We ran r2SCAN+D3(BJ) on a neutral Nb-on-W antisite (site 1 of 3) in NbW3Se8 (Pmm2) (24-atom cell) and found that its average outward movement of the atoms coordinating the defect site is 0.038 angstrom and its maximum host-atom displacement is 0.082 angstrom. When the (0001) surface of InGaO3 (R-3) (4.7 Å film) is calculated with DFT-PBEsol, the electron affinity (EA) is 4.0 eV. We ran bond-order (force field) on wurtzite ZnTe and found that its atomic volume is 27 A^3/atom. When ZnTe (P63mc) is measured, the volume is 27.59 Å³/atom (diffraction). We ran RPBE on a slab model of the (001) surface of Co (about 9 Å thick, with copper in place of the outermost cobalt) and found that its work function is 4.4 eV. We ran DFT-PBE on MgCd2Ag3 (P-3m1) and found that its crystal density is 8.304 g/cc, its mean NN distance is 2.896 angstrom, its cell length a is 4.753 angstrom, its c-axis lattice parameter is 5.854 angstrom, its mean interatomic distance between magnesium and its 8 nearest neighbouring atoms is 2.905 angstrom and its mean interatomic distance between cadmium and its 8 nearest neighbouring atoms is 2.922 angstrom. We ran PET-MAD-S 1.6 (machine-learned potential) on monoclinic Ta2NbWO6 (Cm) and found that its aggregate shear-wave velocity VS is 3.161 km/s and its Debye temperature ΘD from the average sound velocity is 467.2 K. When Na5Cl3I2 (C2/m) is calculated with HSE06@PBE, the calculated direct band gap is 4.422 eV. When the (100) surface of In2GaP3 (Imm2) (8.0 Å film) is calculated with HSE06@PBE, the VBM depth below vacuum is 5.7 eV. When a barium-for-strontium substitution (BaSr) in trigonal SrGa2H2 (P-3m1) (substitution level 1/8) is calculated with DFT-PBE, the substitutional energy is -0.1 eV. When TiO2-II(100) surface (6.8 Å slab) is calculated with PBE0, the calculated direct band gap is 4.943 eV. When bulk TiO2 (anatase, I41/amd) is measured, the smallest direct gap is 3.5 eV. We ran optB86b-vdW+U on rhombohedral PbMnI4 (R-3m) and found that its largest local magnetic moment (spin contribution) is 4.615 Bohr magnetons. When a neutral Nb-on-Ta antisite (site 2 of 2) in HfTa2Nb3N6 (Pm) (24-atom cell) is calculated with DFT-PBE, the electronic DOS in a window of about ±0.4 eV centered on the Fermi energy is 0.278 states/eV per atom.